DFT (LDA) run on tetragonal CaNi₂As₂ [I4/mmm, #139] finished: volume = 16 A^3/atom
DFT-PBE run on rhombohedral YAgF₄ [R3̄m, #166] finished: enthalpy of formation = -3.0 eV atom⁻¹
HSE06@PBE run on HfO₂, (001) surface slab, thickness ≈ 10 Å finished: calculated electronic band gap = 5.5 eV
DFT-PBE run on α-GeSe, nanosheet, 2 monolayers finished: valence band maximum below the vacuum level = 4.5 eV [experiment: GeSe (orthorhombic (GeS-type, Pnma)): ionisation energy = 5.47 eV (photoemission)]
DFT (LDA) run on monoclinic InGa₃Se₄ [Pm, #6] (remark: doubtful: it includes the strain energy of another functional's geometry) finished: mixing energy relative to InSe and GaSe in the R3m structure = 12.20 meV atom⁻¹
DFT (r2SCAN) run on orthorhombic MgSn₂Ge₃O₆ [Pmm2, #25] (remark: doubtful: it includes the strain energy of another functional's geometry) finished: enthalpy of formation = -1.4 eV atom⁻¹
DFT-PBEsol run on tetragonal SrCaZrRuO₆ [I4̄, #82] finished: enthalpy of formation = -2.6 eV atom⁻¹
DFT (LDA) run on Fe3Ge [Pm-3m], (111) surface, 4.2 Å film (remark: doubtful: it includes the strain energy of another functional's geometry) finished: surface formation energy = 2.1 J m-2
PBE+D3(BJ) run on trigonal In₄Se₃S [P3m1, #156] finished: unit-cell parameter a = 3.995 Å, unit cell dimension c = 16.44 Å
DFT (r2SCAN) run on TiZnTe4 [P2/m], neutral Ti vacancy, 24-atom cell finished: electronic density of states near the Fermi level (within about 0.4 eV) = 0.413 states/eV per atom
DFT-PBEsol run on Ti2W2Cu [Cm], neutral W vacancy (site 2 of 2), 25-atom cell finished: electronic density of states near the Fermi level (within about 0.4 eV) = 1.054 states/eV per atom
PET-MAD-S 1.6 (machine-learned potential) run on Sn5Ge3 [P-43m] finished: volume = 31 A^3/atom
PET-OMat-S (machine-learned potential) run on CuGaSSe [Cc], Br substituting for S, under +0.75% of biaxial strain in the (001) plane ({001} on the underlying tetragonal axes), 1 in 8 finished: ΔE_sub = 0.9 eV
DFT-PBE run on rhombohedral NaYS₂ [R3̄m, #166], Cd(Na) center, 1-in-7 replacement finished: ΔE_sub = 2.7 eV
DFT (LDA) run on W₂MoSi₆, (001) surface slab, ~10 Å slab cut parallel to {100} of the tetragonal parent structure, with Ta occupying the outermost W sites finished: work function Φ = 5.1 eV
DFT (LDA) run on alpha-rhombohedral B, (0001) face, film thickness 12.5 Å (remark: doubtful: it includes the strain energy of another functional's geometry) finished: surface formation energy = 4.1 J m-2
DFT-PBE run on hexagonal Sn [P6₃/mmc, #194] finished: electronic density of states near the Fermi level (within about 0.4 eV) = 0.090 states/eV per atom
MACE-MPA-0 (machine-learned potential) run on YNi2Si2 [I4/mmm], neutral Y vacancy, 25-atom cell, from the pure elements finished: ΔE_f = 4.4 eV
MACE-MPA-0 (machine-learned potential) run on marcasite-type RuP₂ [Pnnm, #58], neutral V(P) center, 24-site supercell, μ_Ru at the Ru-rich limit finished: ΔE_f = 2.2 eV
DFT-PBEsol run on Li₄OI₂, nanosheet finished: valence band maximum below the vacuum level = 6.0 eV
DFT-PBEsol run on orthorhombic Sc₂InY₂N₅ [Immm, #71], (010) face, film thickness 4.7 Å finished: valence band maximum below the vacuum level = 3.6 eV
DFT-PBEsol run on SnF2 [Fm-3m], (111) surface, 13.4 Å film finished: surface formation energy = 0.1 J m-2
optB86b-vdW run on Ag₂O, (111) surface slab, t ≈ 8 Å, outermost O atoms replaced with Se finished: conduction band minimum below the vacuum level = 4.4 eV
PET-OMat-S+D3(BJ) (machine-learned potential) run on monoclinic HfSnS₂Se₂ [Pm, #6], nanosheet, 1-layer-thick film finished: enthalpy of formation = -0.9 eV atom⁻¹
DFT (LDA) run on tetragonal Al₂InGaSb₄ [P4̄2m, #111] finished: calculated electronic band gap = 0.3 eV
MACE-MPA-0 (machine-learned potential) run on A15 Nb3Pb [Pm-3n], neutral Pb-on-Nb antisite, 32-atom cell, Pb-rich finished: ΔE_f = 1.8 eV
WC run on monoclinic WMoGe₂Si₂ [C2/m, #12] finished: electronic density of states near the Fermi level (within about 0.2 eV) = 0.138 states/eV per atom
rev-vdW-DF2 run on trigonal Cd₃S₂Se [P3m1, #156], (112̄0) face, film thickness 8.5 Å finished: calculated electronic band gap = 1.4 eV
DFT-PBEsol run on monoclinic Ba₂LaNbO₆ [C2/m, #12], (010) face, film thickness 12.1 Å finished: valence band maximum below the vacuum level = 5.0 eV
DFT-PBE run on WSO6 [R-3] finished: K_0 = 125 GPa
DFT-PBEsol run on monoclinic AgS [C2/c, #15], (010) face, film thickness 4.2 Å finished: electronic density of states near the Fermi level (within about 0.2 eV) = 0.771 states/eV per atom
PBE+U run on Cu2O [Pn-3m], Mn substituting for Cu, 1 in 16 (remark: doubtful: the moment doesn't fit the electron count, so bands are partly filled on this k-mesh) finished: net spin magnetization integrated over the cell = 4.405 Bohr magnetons, maximum site-projected spin moment = 4.373 Bohr magnetons